First-principles data

PET-OMat-S (machine-learned potential) predicts that intermetallic Ba3Mg2Bi3 (space group P-4m2) (at 3 GPa) has a mean atomic volume of 35.7 Å3/atom. TPSS gives the vanadium platinum sulfide VPtS4 (space group P2/m) (at 6 GPa) a mean atomic volume of 16.7 Å3/atom. In the lab, unstrained Sb (R-3m) shows a volume of 29.99 Å³/atom (78 K, diffraction). PBEsol gives rhombohedral antimony (space group R-3m) (+1% uniaxial strain along [11-20]) a mean atomic volume of 29.9 Å3/atom. BLYP predicts that Na4Br3Cl (space group Pm-3m) (at 2 GPa) has a mean atomic volume of 25.5 Å3/atom. MACE-MPA-0 (machine-learned potential) predicts that ordered NiSe0.25Te0.75 (space group P-6m2) has a mean atomic volume of 18.0 Å3/atom. PBEsol gives ordered Cd0.5Zn0.5S0.5Se0.5 (space group Pmm2) a mean atomic volume of 23.4 Å3/atom. MEAM (force field) gives intermetallic MnFe4Ni11 (space group Cm) (-1.2% biaxial strain in the (010) plane) a mean atomic volume of 11.2 Å3/atom. GFN1-xTB (tight binding) gives ordered W0.75Mo0.25S2 (space group Pmm2) a mean atomic volume of 17.2 Å3/atom. Measurements on unstrained AgCuS (Cmcm) find a volume of 18.00 Å³/atom (diffraction). PBE gives silver copper sulfide (AgCuS) (space group Cmcm) (-1.5% biaxial strain in the (001) plane) a mean atomic volume of 18.8 Å3/atom. When Ga2O3 (C2/m) at ambient pressure is measured, the volume is 10.44 Å³/atom (273 K, diffraction). MACE-MPA-0+D3(BJ) (machine-learned potential) predicts that corundum-type gallium oxide (at 15 GPa) has a mean atomic volume of 9.2 Å3/atom. PET-OMat-S (machine-learned potential) gives Mn2ZrTiO6 (space group R3) a mean atomic volume of 12.0 Å3/atom. PET-OMat-S (machine-learned potential) predicts that intermetallic Ti2PtCu (space group P4/mmm) has a mean atomic volume of 15.2 Å3/atom. PET-OMat-S (machine-learned potential) gives PbSi7C4Ge4 (space group P3m1) (at 7.5 GPa) a mean atomic volume of 14.7 Å3/atom. PET-MAD-S 1.6 (machine-learned potential) gives B20 CoSi (space group P213) (-1% biaxial strain in the (001) plane) a mean atomic volume of 10.4 Å3/atom. PET-OMat-S (machine-learned potential) predicts that ordered Mg0.5Zn0.5In2O4 (space group F-43m) (-2% biaxial strain in the (001) plane) has a mean atomic volume of 13.0 Å3/atom. r²SCAN predicts that intermetallic PtCuAl (space group F-43m) has a mean atomic volume of 16.5 Å3/atom.